Calculated properties

orthorhombic CsRb2CdF5 (Immm, no. 71), -0.75% biaxial strain in the (100) plane by HSE06 → lattice constant a 4.458 Å, lattice constant b 6.568 Å, lattice constant c 13.09 Å, density 4.430 g/cm³, mean distance to the nearest neighbour 2.465 Å, shortest distance from Rb to its first shell of neighbours 2.734 Å
In3Ga5As8 (R3m), R3m order with 38% unlike pairs by r2SCAN → lattice constant a 4.125 Å, lattice constant c 81.11 Å, density 5.388 g/cm³, mean distance to the nearest neighbour 2.485 Å
monoclinic AuInSn (C2/m, no. 12) by PBEsol → lattice constant a 7.677 Å, lattice constant b 4.407 Å, lattice constant c 8.923 Å, density 9.877 g/cm³, mean distance to the nearest neighbour 2.783 Å, β of the conventional cell 106.5 °
trigonal Nb2Pt3S6Se4 (P3m1, no. 156) by r2SCAN+D3(BJ) → lattice constant a 3.536 Å, lattice constant c 28.02 Å, density 7.000 g/cm³, mean distance to the nearest neighbour 2.472 Å
Ca3Mn2N4 (C2/m), no spin by PBEsol (remark: doubtful) → lattice constant a 10.84 Å, lattice constant c 8.017 Å
monoclinic Ba2SbSnAs (P2_1/m, no. 11) by r2SCAN → lattice constant a 7.617 Å, lattice constant b 4.662 Å, lattice constant c 11.61 Å, density 5.003 g/cm³, mean distance to the nearest neighbour 2.938 Å, β of the conventional cell 108.2 °
Mg2MnCl6 (C2/m), no spin by r2SCAN+rVV10 → lattice constant a 13.04 Å, lattice constant b 3.519 Å, lattice constant c 8.418 Å, density 2.821 g/cm³, mean distance to the nearest neighbour 2.413 Å
tetragonal Sr2Pt4SnGeSi2 (P-4m2, no. 115), at 4 GPa by r2SCAN → lattice constant a 4.336 Å, lattice constant c 10.19 Å, density 10.43 g/cm³, mean distance to the nearest neighbour 2.624 Å, shortest distance from Si to its first shell of neighbours 2.371 Å, longest distance from Si to its first shell of neighbours 2.471 Å
orthorhombic copper germanium selenide (Imm2, no. 44), +0.75% uniaxial strain along [010] by r2SCAN → lattice constant a 3.987 Å, lattice constant b 11.81 Å, lattice constant c 5.514 Å, density 5.583 g/cm³, mean distance to the nearest neighbour 2.389 Å, shortest distance from Ge to its first shell of neighbours 2.379 Å [experiment: Cu2GeSe3 (Imm2): a = 11.86, b = 3.96, c = 5.485 Å (on the paper's own axes); unstrained Cu2GeSe3 (Imm2): density = 5.65 g/cm³]
tetragonal Hg4SSe2Te (I-42m, no. 121) by r2SCAN → lattice constant a 6.227 Å, lattice constant c 12.43 Å, density 7.719 g/cm³, mean distance to the nearest neighbour 2.641 Å
WTeO6 (R-3) by r2SCAN → lattice constant a 5.062 Å, lattice constant c 13.13 Å, density 6.967 g/cm³, mean distance to the nearest neighbour 1.901 Å
tetragonal Pu3Al (P4mm, no. 99), +2.4% biaxial strain in the (001) plane by PBEsol → lattice constant a 4.671 Å, lattice constant c 3.600 Å, density 16.05 g/cm³, mean distance to the nearest neighbour 2.654 Å, shortest distance from Al to its first shell of neighbours 2.917 Å, longest distance from Al to its first shell of neighbours 3.373 Å [experiment: unstrained Pu3Al (SrPb3 type, P4/mmm): density = 13.45 g/cm³ (X-ray diffraction)]
trigonal Al6NP4As (P3m1, no. 156), at 2 GPa by HSE06 → lattice constant a 3.745 Å, lattice constant c 18.45 Å, density 2.777 g/cm³, mean distance to the nearest neighbour 2.242 Å, shortest distance from Al to its first shell of neighbours 1.874 Å, longest distance from Al to its first shell of neighbours 2.406 Å
rhombohedral SrCaSSe (R3m, no. 160) by PBEsol → lattice constant a 4.187 Å, lattice constant c 20.55 Å, density 3.813 g/cm³, mean distance to the nearest neighbour 2.920 Å
monoclinic TeBr3 (Cm, no. 8) by HSE06+D3 → lattice constant a 7.008 Å, lattice constant b 12.07 Å, lattice constant c 7.386 Å, density 4.136 g/cm³, mean distance to the nearest neighbour 2.616 Å, β of the conventional cell 109.2 °
rhombohedral KNbO3 (R3m) by HSE06 → lattice constant a 5.671 Å, lattice constant c 6.983 Å, density 4.611 g/cm³, mean distance to the nearest neighbour 2.049 Å, shortest distance from Nb to its first shell of neighbours 1.873 Å, longest distance from Nb to its first shell of neighbours 2.159 Å [experiment: KNbO3 (distorted perovskite, Amm2): density = 4.62 g/cm³]